Simulation summary

Q: What does HSE06 give for BeZn3Se4 (space group P-43m)?
A: The calculated band gap is 2.9 eV.

Task: estimate the PBEsol result for vacancy-ordered double perovskite Cs2PtBr6 (space group Fm-3m).
Answer: atomic volume 33 Å³ per atom

Q: What does HSE12 give for Ta6NbWC4N4 (space group Fmm2)?
A: The DOS within ~0.4 eV of EF is 0.313 states/eV per atom.

Task: estimate the r2SCAN result for Sr12Ag2AlIn (space group Cmmm).
Answer: atomic volume 43 Å³ per atom

Task: estimate the PBEsol result for ScCuO3 (space group Pbcm).
Answer: median optical excitation energy 2.594 eV

Q: What does WC give for Ag2ZnSnS4 (space group P-42c)?
A: The calculated band gap is 0.4 eV.

Task: estimate the PBEsol result for MoCo5 (space group Cmmm).
Answer: DOS within ~0.2 eV of EF 1.322 states/eV per atom, spin polarization P close to the Fermi level -23.07 % and largest atomic spin magnetic moment 1.068 μB

Q: What does LDA+SOC give for NpTe (space group Fm-3m)?
A: The DOS within ~0.2 eV of EF is 3.551 states/eV per atom, the largest atomic spin magnetic moment is 3.321 μB and the largest absolute orbital contribution to an atom's magnetic moment is 3.417 μB.

Q: What does LDA give for MoPt (space group Pmma) (+0.5% uniaxial strain along [100])?
A: The DOS within ~0.2 eV of EF is 0.761 states/eV per atom and the average vF is 3.676 10⁵ m/s.

Q: What does r2SCAN+rVV10 give for Hf4MnPd3 (space group P4/mmm) (on the lattice of Ti4MnPd3)?
A: The DOS within ~0.2 eV of EF is 0.678 states/eV per atom.

Task: estimate the HSE06+D3 result for C14H14N4O4 (space group P-1) (+1.5% biaxial strain in the (100) plane).
Answer: cell length a 4.608 Å, b 8.875 Å, lattice constant c 9.084 Å, volumetric mass density 1.460 g/cc, nearest-neighbor distance averaged over all atoms 1.134 Å and shortest bond length from N to its first coordination sphere 1.245 Å

Task: estimate the PBEsol result for wurtzite AlSb (remark: doubtful).
Answer: low-frequency dielectric constant 13
In the lab, AlSb (F-43m) shows a static permittivity of 12.04.